DFT results

B₄Hf₃Si in P-6m2, element: Si by r²SCAN → γ (most stable face and termination) 2.67 J m⁻², Φ (lowest-energy face, lowest-energy termination) 5.00 eV, proportion of silicon on the lowest-energy crystal face as viewed from above 81 %
Zr9Sn2C6Sb2 in P2/m by r²SCAN → volume 16.9 Å^3/atom
orthorhombic copper germanium selenide by HSE → volume 21.9 Å^3/atom [measured: Cu2GeSe3 (Cc): volume = 21.48 Å³/atom (293 K, diffraction)]
OsIr2 in Cmcm by r²SCAN → ΔEf 0.03 eV/atom